When ordered Mg0.75Cd0.25O [Pm-3m, No. 221] is calculated with PBE, the atomic volume is 11 Å³/atom. When CaCoNiP2 [I-4m2, No. 119] (+3.6% uniaxial strain along [001]) is calculated with PBEsol, the average transverse strain is -0.810 %. We ran PBEsol on PbSn4Te5 [I4/mmm, No. 139] (+2% biaxial strain in the (100) plane) and found that its atomic volume is 32 Å³/atom. When Ga2AlP2As [P3m1, No. 156] is calculated with PET-OMat-S (machine-learned potential), the arithmetic mean of the Voigt and Reuss shear moduli is 45.00 GPa, the VRH Young's modulus is 111.7 GPa, the C11 is 138.8 GPa, the C12 is 42.47 GPa, the C13 is 33.27 GPa and the C33 is 149.9 GPa. We ran WC on ordered In0.4Sc0.6N [C2/m, No. 12] (remark: doubtful: it includes the strain energy of another functional's geometry) and found that its formation enthalpy is -1.2 eV per atom. When ordered Cs0.5K0.5PbCl3 [P4/mmm, No. 123] (on the lattice of CsKSn2Cl6) is calculated with PBEsol, the calculated band gap is 1.6 eV. When TiNiZn2 [Fm-3m, No. 225] is calculated with MACE-MPA-0 (machine-learned potential), the lowest zone-center optical phonon frequency (negative if imaginary) is 130.1 1/cm. When Cs3Bi2 [C2/c, No. 15] (-0.5% uniaxial strain along [100]) is calculated with PBEsol, the density of states N(E) averaged over approximately E_F ± 0.2 eV is 1.167 states/eV per atom, the E_strained − E_unstrained is 0.059 meV/atom and the tension-positive uniaxial stress is -0.052 GPa. When Fe [I4/mmm, No. 139] (-1.2% uniaxial strain along [001]) is calculated with PBE, the unit-cell edge length a is 2.426 Å, the c lattice constant is 3.639 Å, the density is 8.662 g/cm³, the mean nearest-neighbour (NN) spacing is 2.426 Å, the shortest Fe nearest-neighbour distance is 2.426 Å and the maximum first-shell bond length around iron is 2.500 Å. As measured, unstrained Fe (α, Im-3m) has a density of 7.87 g/cm³. We ran HSE03 on spinel ZnSc2O4 and found that its calculated band gap is 4.7 eV. When TiO2 [P3121, No. 152] (+2% biaxial strain in the (0001) plane) is calculated with r²SCAN, the calculated E_g^dir is 3.885 eV. Experiment gives unstrained TiO2 (anatase, I41/amd) a smallest direct gap of 3.5 eV. We ran LDA on ordered InSe0.5S0.5 [R3m, No. 160] (remark: doubtful: the gap is so narrow that the bands may be inverted) and found that its effective mass of electrons is 0.07 mₑ. When ordered NbAs0.125P0.875 [C2, No. 5] (+1% uniaxial strain along [100]) is calculated with PBE, the E_strained − E_unstrained is 1.750 meV/atom and the tension-positive uniaxial stress is 3.540 GPa. When NiBr2 [R-3m, No. 166] (+0.8% biaxial strain in the (0001) plane) is calculated with vdW-DF-C09, the atomic volume is 23 Å³/atom. Experimentally, unstrained NiBr2 (R-3m) has a volume of 24.21 Å³/atom (diffraction). We ran optB86b-vdW on Ta5NbN6 [Cm] (remark: doubtful) and found that its density of states N(E) averaged over approximately E_F ± 0.4 eV is 0.111 states/eV per atom. When ordered Sn0.5Ge0.5 [P63mc, No. 186] is calculated with PBE, the arithmetic mean of the Voigt and Reuss shear moduli is 29.76 GPa, the VRH Young's modulus is 73.65 GPa, the C11 is 90.25 GPa, the C12 is 29.40 GPa, the C13 is 19.38 GPa and the C33 is 104.1 GPa. When VPd3Ni2SiGe2 [Pm] (+2.4% biaxial strain in the (001) plane) is calculated with PBE, the density of states N(E) averaged over approximately E_F ± 0.2 eV is 0.646 states/eV per atom, the near-E_F spin polarization is -12.67 % and the maximum atom-resolved spin moment is 0.986 μ_B. We ran PBEsol on KLaO2 [R-3m, No. 166] and found that its density is 4.788 g/cm³, its mean nearest-neighbour (NN) spacing is 2.543 Å, its unit-cell edge length a is 3.690 Å, its c lattice constant is 18.53 Å and its ⟨d⟩ from the K site to its 6 NNs is 2.856 Å. Experimentally, it has a density of 4.68 g/cm³ (α-NaFeO2 type, powder, directly measured, not X-ray density) and a = 3.7, c = 18.71 Å (diffraction). When FeB2N3 [R32, No. 155] (spins ferromagnetic) is calculated with HSE06, the magnetic moment per atom is 0.2 μB/atom. We ran PBE on Ga2AlPAs2 [Imm2, No. 44] (+0.5% biaxial strain in the (001) plane) and found that its harmonic average of the effective mass of holes over crystal directions is 0.175 mₑ, its E_strained − E_unstrained is 0.355 meV/atom and its average in-plane stress (σ_xx + σ_yy)/2 (tensile > 0) is 0.567 GPa. When ordered Si0.5Ge0.5 [P3m1, No. 156] is calculated with SCAN, the atomic volume is 21 Å³/atom. When rock-salt BaO is calculated with r²SCAN, the effective mass of electrons is 0.48 mₑ. Experimentally, BaO (phase not stated) has an electron mass of 0.59 m_e (600 K, Hall mobility). When Ba2ZrSnS6 [P4/mmm, No. 123] is calculated with MACE-MPA-0 (machine-learned potential), the bulk elastic modulus is 56 GPa. We ran r²SCAN on chalcopyrite AgGaSe2 [I-42d, No. 122] and found that its lowest zone-center optical phonon frequency (negative if imaginary) is 24.79 1/cm.